Q: What does r2SCAN give for AcIr3Ga2 (space group P6/mmm)?
A: The energy width of the hyperbolic regime is 0.00 eV, the chroma C* is 2, the CIELAB lightness is 80, the redness (a*) is 2, the b* color value (+ yellow, − blue) is 0.0 and the lowest plasma energy ħω_p over all polarisations is 3.58 eV.

Task: estimate the r2SCAN+rVV10 result for SrCl₂·6H₂O (space group P321, #150).
Answer: magnetic moment 0.0 Bohr magnetons per atom

Task: estimate the r2SCAN+U result for CrScSr₃O₆ (space group R3̄c, #167).
Answer: shear modulus of elasticity 74 GPa and modulus of elasticity in tension 185 GPa

Task: estimate the r2SCAN result for AlSb (space group F-43m).
Answer: phononic thermal conductivity κph parallel to the crystallographic a axis at 300 K from the BTE at the r2SCAN level 61.27 W m-1 K-1, phonon thermal conductivity along b at 300 K from r²SCAN Boltzmann transport calculations 61.27 W m-1 K-1, c-axis phonon thermal conductivity κph at T = 300 K (Boltzmann transport equation, r²SCAN meta-GGA) 61.27 W m-1 K-1, MFP below which phonons contribute 50% of κ_lat at 300 K (r²SCAN, BTE) 344.5 nm, r2SCAN-BTE orientationally averaged lattice thermal conductivity at 300 K in the isotopically pure limit 64.79 W m-1 K-1 and 4ph scattering rate Γ_4ph normalised by the total rate for heat-carrying modes at 300 K (BTE with r2SCAN force constants) 23.7 %
As measured, AlSb (F-43m) has a thermal conductivity of 60 W/(m K) (sphalerite, 300 K) and a thermal conductivity of 57 W/(m K) (300 K, handbook value).